DFT results

GeBi2Te4 (R3m, #160), two-dimensional (2D) nanosheet, 2 ML; r2SCAN+rVV10 (remark: doubtful); ionization potential (IP) 4.27 eV
GaB2AsSb2 (Cm, #8), Ga_B (q = 0), supercell size: 30 atoms; HSE06@PBE; computed maximum bandgap in the neighbourhood of the Fermi energy 0.979 eV; computed ε(lowest unoccupied) − ε(highest occupied) 0.979 eV
Au3Ag3Sn2 intermetallic (P-6m2, #187), Ag_Sn (q = 0) (site 2 of 2), 24-atom simulation cell, with respect to the elemental phases; PET-MAD-S 1.6 (machine-learned potential); defect formation energy -0.12 eV
ferroelectric SnPS3, S_P (q = 0) (site 2 of 2), supercell size: 40 atoms; HSE03; computed maximum bandgap in the neighbourhood of the Fermi energy 1.194 eV; computed ε(lowest unoccupied) − ε(highest occupied) 1.007 eV; total spin magnetic moment of the cell 1 Bohr magnetons; largest on-site spin moment 0.360 Bohr magnetons
rhenium antimonide ReSb4 (P-1, #2), (010) surface plane, 6.5 Å thick film; optB88-vdW; E_vac − EF 4.37 eV
ordered W0.25Mo0.75N (P-6m2, #187), H_i (q = 0), supercell size: 32 atoms; PBE; largest atomic shift in the host crystal 0.088 angstrom
InGaNAs (Pmm2, #25), Si_As, -2% biaxial strain in the (100) plane (indexed on the ordered cell), 12.5% Si doping; PBEsol; mean density of states in a window of roughly ±0.4 eV centred on EF 0.181 states/eV per atom
indium gallium aluminum arsenide In2Ga2AlAs5 (Cm, #8), (010) surface plane, 8.2 Å thick film; PW91; ionization potential (IP) 4.97 eV
TaNbAsP (Pc, #7), (010) surface plane, 9.6 Å thick film; r2SCAN; ionization potential (IP) 4.20 eV
Co2Cu intermetallic (P-3m1, #164); PBEsol; stiffness matrix element C11 368.6 GPa; stiffness matrix element C12 140.1 GPa; stiffness matrix element C13 103.2 GPa; stiffness matrix element C33 365.4 GPa; stiffness matrix element C44 74.29 GPa; Poisson's ratio (Hill) 0.298
Td-tungsten telluride, two-dimensional (2D) nanosheet, 2 ML; r2SCAN+rVV10 (remark: doubtful: the result may have an error that comes from the set-up or the analysis); E_vac − EF 4.57 eV; vs measured: WTe2 (Pmn21): work function 4.9 eV ((001) face, laser ARPES)
ordered MgCl1.5Br0.5 (P-6m2, #187), (11-20) surface plane, 8.6 Å thick film; PBEsol; ionization potential (IP) 6.66 eV